DFT results

CsGaSe3 [Cc], +1.5% shear strain between [100] and [010] / HSE06 / theoretical direct band gap 2.902 eV / elastic strain energy 0.165 meV per atom / shear stress component 0.098 GPa [lab value: unstrained CsGaSe3 (monoclinic, one-dimensional chains with diselenide units, P21/c): band gap = 2.17 eV (powder, UV/vis diffuse reflectance)]